Calculated properties

Calculations on the (010) surface of Ga2AlP2As in Imm2 (3.9 Å film) with DFT (PBEsol) yield a mean distance to the nearest neighbour of 2.309 Å, a distance between the film's outermost nuclei of 4.279 Å and a shortest distance between two atoms of 2.277 Å.
With DFT (PBE), we obtain for In₃Ta in Fm-3m, #225 a density of 9.484 g/cm³, a mean distance to the nearest neighbour of 3.103 Å, a lattice constant a of 7.166 Å, a mean distance from Ta to its 8 nearest neighbours of 3.103 Å and a mean distance from In to its 8 nearest neighbours of 3.103 Å.
Calculations on a two-dimensional (2D) nanosheet of LiSbO₂ in P4mm, #99 (2-layer slab) with rev-vdW-DF2 yield a mean distance to the nearest neighbour of 1.993 Å, a height between the outermost atoms of 5.806 Å and a mean spacing of the layers of 4.325 Å.
With DFT (LDA), we obtain for Co₆ZrSi₅Ge in P6mm, #183 a density of 7.254 g/cm³, a mean distance to the nearest neighbour of 2.338 Å, a lattice constant a of 4.839 Å, a lattice constant c of 7.426 Å, a mean distance from Ge to its 6 nearest neighbours of 2.496 Å and a mean distance from Si to its 6 nearest neighbours of 2.354 Å.
Calculations on the (1 1 0) face of GaInN₂ in I-42d, #122 (6.8 Å thick layer) with DFT (LDA) yield an electron affinity of 5.0 eV.
Calculations on S replacing As (S_{As}) in GaAlIn₄P₄As₂ in P2, #3 (1 of 4 replaced) with MACE-MPA-0 (machine-learned potential) yield a substitution energy of -0.5 eV.
Calculations on the (100) surface of SrPd2As2 in I4/mmm (4.4 Å film) with DFT (r2SCAN) (remark: doubtful) yield a work function of 3.8 eV.
Calculations on the (11-20) face of wurtzite ZnS in P6₃mc, #186 (3.8 Å thick layer) with HSE06@PBE yield a theoretical band gap of 4.2 eV. Experiment gives bulk ZnS (2H, P63mc) a band gap of 3.91 eV (2 K, gap at Gamma).
Calculations on a sheet of Hf2ZrS6 in C2/m (2 layers) with PBE+D3(BJ) yield an electron affinity of 5.3 eV.
Calculations on Si replacing Al (Si_{Al}) (site 1 of 5) in Al₅GaSb₆ in P3m1, #156 (1 of 15 replaced) with DFT (LDA) (remark: doubtful) yield a substitution energy of 1.4 eV.
With DFT (PBEsol), we obtain for AlScIn₂O₆ in R3, #146 a bulk modulus of 181 GPa.
Calculations on the (1 1 0) face of zincblende CdSe in F-43m, #216 (8.6 Å thick layer) with PBEsol+D3(BJ) (remark: doubtful: it includes the strain energy of another functional's geometry) yield a surface energy of 0.5 J/m².
Calculations on a neutral Ag vacancy defect (Vac_{Ag}) in Ag₂Sr in Imma, #74 (24-atom supercell) with DFT (r2SCAN) yield a mean outward shift of the defect site's first shell of neighbours of 0.004 Å and a largest shift of a host atom of 0.138 Å.
With r2SCAN+SOC, we obtain for Zr substituting for Ti (site 2 of 2) in WTi3C4 in R-3m (1 in 12) a substitution energy of 0.6 eV.
With r2SCAN+SOC, we obtain for AgTh₂ in I4/mcm, #140 a density of states within about 0.2 eV of the Fermi level of 1.173 states/eV per atom.
Calculations on GaAuGeTe₂Se₂ in C2, #5 with DFT (PBE) yield an energy of mixing from AuGaGeSe4 and AuGaGeTe4 in the I-4 structure of 7.802 meV/atom.
Calculations on a two-dimensional (2D) nanosheet of Sb₂S₃ (in-plane strain εxx = εyy = -0.5%) with PBE+D3 yield an electron affinity of 4.7 eV.
Calculations on CrB-type CaSi in Cmcm, #63 with DFT (PBE) (remark: doubtful: it includes the strain energy of another functional's geometry) yield an energy of formation of -0.5 eV per atom. As measured, it has a formation enthalpy of -99.21 kJ/mol (powder, 298 K, Knudsen effusion mass spectrometry and microbalance).
Calculations on Pb2Bi2Fe2ZrTiO12 in C2 with DFT (PBEsol) (remark: not the ground state) yield a theoretical band gap of 0.6 eV.
Calculations on a two-dimensional (2D) nanosheet of α-GeSe (2-layer slab) with hybrid DFT (HSE06) yield an ionization potential of 4.8 eV. In experiments on GeSe (orthorhombic (GeS-type, Pnma)), the ionisation energy is 5.47 eV (photoemission).
Calculations on the (1 1 0) face of B2 SiRu (10.3 Å thick layer) with RPBE yield a density of states within about 0.2 eV of the Fermi level of 0.352 states/eV per atom.
With DFT (PBEsol), we obtain for F replacing O (F_{O}) (site 2 of 4) in Ti₂CaPbO₆ in Pmm2, #25 (16.7% F doping) (remark: doubtful: the moment doesn't fit the electron count, so bands are partly filled on this k-mesh) a net spin moment of the cell of 0.746 μB and a largest spin moment on one atom of 0.389 μB.
Calculations on the (110) surface of chalcopyrite MgSiAs2 in I-42d (6.3 Å film) with HSE06@PBE yield an ionization potential of 5.5 eV.
Calculations on the (1 1 0) face of GaSb (13.2 Å thick layer) with PW91 yield an ionization potential of 4.4 eV. In experiments on the (110) surface of GaSb (F-43m), the ionisation energy is 4.91 eV ((110) face).